Computed values

Ga2Au4FeMn in P4/mmm by MACE-MPA-0 (machine-learned potential) (remark: doubtful: it relaxed to a cell whose proportions differ from the given one's by over 8%) => volume 16 A^3/atom
CaPb3O4 in Cmmm by MACE-MPA-0 (machine-learned potential) => volume 17 A^3/atom
TcCs2F6 in P-3m1 by SevenNet-0 (machine-learned potential) => volume 20 A^3/atom; vs experimental value: volume = 18.66 Å³/atom (200 K, diffraction)
ZrTi2GeO8 in I-42m by MACE-MPA-0 (machine-learned potential) => volume 11 A^3/atom
Ag5In2Sn in I4/mmm by PBEsol => volume 19 A^3/atom
SnAsSe2 in P21/m by PBEsol => volume 24 A^3/atom
wurtzite InAs in P63mc, +0.8% biaxial strain in the (10-10) plane by HSE06 => volume 29 A^3/atom; vs experimental value: unstrained InAs (F-43m): volume = 27.79 Å³/atom (diffraction)
AsS2 in C2/m by optPBE-vdW => volume 24 A^3/atom
C3H5N3O8 in Cmc21 by SevenNet-l3i5+D3(BJ) (machine-learned potential) => volume 10 A^3/atom; vs experimental value: volume = 10.48 Å³/atom (293 K, diffraction)
NbAg3O4 in I-42m by MS1 => volume 17 A^3/atom
Ti2TaC in P63/mmc, at 10 GPa by r2SCAN+SOC => volume 14 A^3/atom
Zn4SnSe2Te3 in R3m by PBEsol => volume 25 A^3/atom